Calculated properties

PbHfO3 in Pm-3m, with the lattice vectors of PbTiO3 | MACE-MPA-0 (machine-learned potential) | bulk modulus B_0: 285 GPa; vs observed: unstrained PbHfO3 (orthorhombic perovskite, Pbam): bulk modulus = 142 GPa
Sn5Si7 in Cm | PET-OMat-S (machine-learned potential) | bulk modulus B_0: 56 GPa
delta′-NbN in P6_3/mmc | PET-OMat-S (machine-learned potential) | bulk modulus B_0: 324 GPa; vs observed: NbN (hexagonal epsilon, P63/mmc): bulk modulus = 373 GPa (ceramic, 300 K, ultrasonic measurements)
NiPt6Ga in P4/mmm | SevenNet-0 (machine-learned potential) | bulk modulus B_0: 227 GPa
HfWN2 in P-6m2 | PET-OMat-S (machine-learned potential) | bulk modulus B_0: 311 GPa
zinc blende HfC | MACE-MPA-0 (machine-learned potential) | bulk modulus B_0: 145 GPa; vs observed: HfC (rock salt, Fm-3m): bulk modulus = 243 GPa (single crystal, from measured single-crystal elastic constants)
Mo2SSe3 in P-3m1 | PBE+D3(BJ) | bulk modulus B_0: 57 GPa
TaNbP2 in P4/mmm | PET-OMAD-S (machine-learned potential) | bulk modulus B_0: 189 GPa
SnCdSeTe in R3m | LDA | bulk modulus B_0: 59 GPa
VWC2 in P-6m2 | PBE | bulk modulus B_0: 274 GPa
Pd3Ge in Pm-3m | PET-OMat-S (machine-learned potential) | bulk modulus B_0: 169 GPa
SrLi2Ga in R-3m | PET-OMat-S (machine-learned potential) | bulk modulus B_0: 20 GPa